Simulation summary

orthorhombic germanium(II) sulfide, nanosheet, 3 layers / rev-vdW-DF2 / electron affinity χ 3.8 eV [measured: GeS (Pnma): electron affinity 4.11 eV (photoemission ionisation energy minus band gap)]
alpha-quartz SiO2 in P3121, (0001) surface, 5.5 Å film / PW91 / electron affinity χ 4.9 eV [measured: SiO2 (amorphous): electron affinity 0.9 eV (298 K)]